Calculated properties

Experimentally, CuAsSe (Pbcn) has a volume of 21.29 Å³/atom (diffraction). According to PBEsol, CuAsSe in P-3m1 has a mean atomic volume of 21 A^3/atom.
According to r2SCAN, Cd2AsBr in I-42d has a hole effective mass (harmonic mean over directions) of 0.846 mₑ.
At the SCAN level, TaW2MoN4 in Pmm2 shows a DOS within ~0.2 eV of EF of 0.407 states/eV per atom.
According to r²SCAN+rVV10, CdAg2ZrS4 in I-4 has a hole effective mass (harmonic mean over directions) of 1.075 mₑ.